DFT results

At the EAM (force field) level, WTa2 [Fmmm] shows a volume of 17.2 Å³/atom. According to rev-vdW-DF2, ReMoSe3Te [P3m1] has a volume of 21.8 Å³/atom. At the SevenNet-l3i5+D3(BJ) (machine-learned potential) level, K2MnF4 (potassium manganese fluoride) [I4/mmm] ((001) plane strained biaxially by +0.5%) shows a volume of 17.0 Å³/atom. At the PBE+D3(BJ) level, VNb3Se4Te4 [P3m1] ((10-10) plane strained biaxially by +2%) shows a volume of 22.9 Å³/atom. At the GGA-PBEsol level, TaNbO5 (tantalum niobium oxide) [I4mm] shows a volume of 18.8 Å³/atom. At the DFT-LDA level, MoSeS [C2/m] ((100) plane strained biaxially by +1%) shows a volume of 18.7 Å³/atom. Experimentally, CaB6 (Pm-3m) has a volume of 10.17 Å³/atom (diffraction). At the GGA-PBEsol level, CaB6 (calcium boride) [Pm-3m] shows a volume of 10.1 Å³/atom. In experiments on unstrained CsI (Pm-3m), the volume is 47.62 Å³/atom (diffraction). At the GGA-PBEsol level, rocksalt CsI ((001) plane strained biaxially by -3%) shows a volume of 52.9 Å³/atom. According to GGA-PBE, Sr3MgNb2O9 (strontium magnesium niobium oxide) [P-3m1] (uniaxial strain ε = -0.5% along [11-20]) has a volume of 13.1 Å³/atom. When Hf (P63/mmc) is measured, the volume is 22.38 Å³/atom (diffraction). According to SCAN, alpha-Hf has a volume of 21.7 Å³/atom. According to GGA-PBE, Cu2TaNbO6 (copper tantalum niobium oxide) [R3] has a volume of 11.3 Å³/atom. Measurements on ScCuO2 (R-3m) find a volume of 12.75 Å³/atom (diffraction). According to rigid-ion Morse (force field), delafossite ScCuO2 [R-3m] has a volume of 12.7 Å³/atom. At the GGA-PBE level, LaSi2NbO8 [I-4m2] (+0.75% biaxial strain in the (001) plane) shows a volume of 12.3 Å³/atom. According to GGA-PBEsol, PtVSi (platinum vanadium silicide) [P63/mmc] ((0001) plane strained biaxially by +0.75%) has a volume of 13.6 Å³/atom. According to GGA-PBE, Sc6InSnC2 [Fm-3m] (+2% uniaxial strain along [110]) has a volume of 18.9 Å³/atom. At the GGA-PBEsol level, Ru2MoSi6 [I4/mmm] shows a volume of 13.0 Å³/atom. At the PET-OMAD-S (machine-learned potential) level, Ba2HfZrP4 (barium hafnium zirconium phosphide) [P4mm] ((001) plane strained biaxially by +1%) shows a volume of 27.9 Å³/atom. According to r²SCAN, W3ReO12 (tungsten rhenium oxide) [Pmm2] has a volume of 13.7 Å³/atom. At the GGA-PBE level, NiPd3Ge4 (nickel palladium germanide) [Pm] ((001) plane strained biaxially by -1.2%) shows a volume of 16.0 Å³/atom. At the PBE+U level, Sr3MnV2O9 (strontium manganese vanadium oxide) [P1] shows a volume of 12.8 Å³/atom. At the GFN1-xTB (tight binding) level, In8P5As3 [Pm] (uniaxial strain ε = +2.4% along [100]) shows a volume of 27.4 Å³/atom. At the PBE+D3(BJ) level, WMoS4 (tungsten molybdenum sulfide) [P-6m2] (P = 0.5 GPa) shows a volume of 17.2 Å³/atom. According to rev-vdW-DF2, RePtSe2Te2 [Pm] has a volume of 23.0 Å³/atom. According to PET-OMat-S (machine-learned potential), Al5GaPSb4As [Pm] ((100) plane strained biaxially by -0.75%) has a volume of 27.0 Å³/atom. In the lab, unstrained TlGaTe2 (I4/mcm) shows a volume of 30.48 Å³/atom (diffraction). According to DFT-LDA, TlGaTe2 (thallium gallium telluride) [I4/mcm] (uniaxial strain ε = -4.5% along [001]) has a volume of 28.5 Å³/atom. At the PET-OMAD-S (machine-learned potential) level, NaAgHgTe2 (sodium silver mercury telluride) [P-4m2] shows a volume of 29.7 Å³/atom. At the r²SCAN level, the Ag-Hg compound Ag2Hg [P6/mmm] shows a volume of 19.1 Å³/atom. According to GGA-PBE, Ge2Si3C5 [Cm] has a volume of 11.2 Å³/atom. At the PET-OMat-S (machine-learned potential) level, HfTiSi4 (hafnium titanium silicide) [Amm2] ((001) plane strained biaxially by -1.5%) shows a volume of 15.1 Å³/atom. At the PBE+D3(BJ) level, Al4TeSeS2 [P3m1] shows a volume of 24.3 Å³/atom. According to GGA-PBEsol, TaVF (tantalum vanadium fluoride) [Cm] ((001) plane strained biaxially by +2%) has a volume of 13.7 Å³/atom. Experiment gives GeSe (Pnma) a volume of 22.57 Å³/atom (diffraction). According to DFT-LDA, GeSe [Cmcm] has a volume of 21.0 Å³/atom.